DFT results

MgZn2Se3 (Cc) | HSEsol (remark: without LO-TO splitting) | highest optical phonon frequency at Γ 301 cm^-1
HgBeTe2 (I-42d, tetragonal) | HSEsol (remark: without LO-TO splitting) | highest optical phonon frequency at Γ 473 cm^-1
Zn3BeTe4 (I-42m) | r2SCAN0 (remark: without LO-TO splitting) | highest optical phonon frequency at Γ 439 cm^-1
MgNiGe2O6 (C2/c, monoclinic) | r2SCAN+U (remark: without LO-TO splitting) | highest optical phonon frequency at Γ 840 cm^-1
jacobsite (MnFe2O4) | r2SCAN+U (remark: without LO-TO splitting) | highest optical phonon frequency at Γ 633 cm^-1 [experiment: MnFe2O4 (Fd-3m): highest zone-centre phonon 609 cm⁻¹ (nanostructure, 6 nm, Raman)]
defect chalcopyrite CdGa2S4 | DFT (r2SCAN) (remark: without LO-TO splitting) | highest optical phonon frequency at Γ 363 cm^-1 [experiment: highest zone-centre phonon 363 cm⁻¹ (single crystal, room-temperature Raman)]
Na3AgSn2O6 (C2/m) | r2SCANh (remark: without LO-TO splitting) | highest optical phonon frequency at Γ 579 cm^-1
Na4SnO3 (Cc, monoclinic) | HSEsol (remark: without LO-TO splitting) | highest optical phonon frequency at Γ 621 cm^-1
CsHg2I5 (P21/m) | r2SCAN+rVV10 (remark: without LO-TO splitting) | highest optical phonon frequency at Γ 201 cm^-1
1:2 ordered perovskite Ba3MgNb2O9 | r2SCANh (remark: without LO-TO splitting) | highest optical phonon frequency at Γ 802 cm^-1 [experiment: highest zone-centre phonon 789 cm⁻¹ (Raman spectroscopy)]
Bi2MgSnO6 (R3, rhombohedral) | r2SCANh (remark: without LO-TO splitting) | highest optical phonon frequency at Γ 675 cm^-1
GaGeO3 (P-31m, trigonal) | r2SCANh (remark: without LO-TO splitting) | highest optical phonon frequency at Γ 771 cm^-1